Calculated properties

MS2 run on monoclinic zinc diarsenide finished: a = 9.200 Å, unit cell dimension b = 7.652 Å, c = 7.970 Å, lattice parameter β = 102.49 ° [lab value: a = 9.287, b = 7.691, c = 8.01 Å (X-ray diffraction, on the paper's own axes)]
DFT-PBEsol run on bismuth oxyiodate in Pca21 finished: calculated smallest direct band-gap energy E_g,dir = 2.49 eV